Q: What does DFT-PBE give for FeRe<sub>2</sub>CSn [P4/mmm] (remark: not the ground state)?
A: The DOS within ~0.2 eV of E<sub>F</sub> is 0.885 states/eV per atom, the spin polarisation in the vicinity of the Fermi level is -36.09 % and the maximum site-projected spin moment is 1.354 μB.

Measurements on HfO2 (monoclinic, P21/c) at ambient pressure find a smallest direct gap of 5.61 eV (powder, 300 K, diffuse reflectance).
Q: What does GLLB-SC give for baddeleyite-type HfO<sub>2</sub> (at p = 7.5 GPa)?
A: The theoretical minimum direct band gap is 7.399 eV.

Q: What does SevenNet-l3i5 (machine-learned potential) give for ordered Cd<sub>0.5</sub>Zn<sub>0.5</sub>S<sub>0.75</sub>Se<sub>0.25</sub> [Cm]?
A: The lowest ω<sub>opt</sub>(Γ) (< 0 if imaginary) is 44.45 1/cm.

Task: estimate the HSE06@PBE result for Ge<sub>2</sub>N<sub>2</sub>O [Imm2] (-3% [010] uniaxial strain).
Answer: theoretical energy band gap 3.99 eV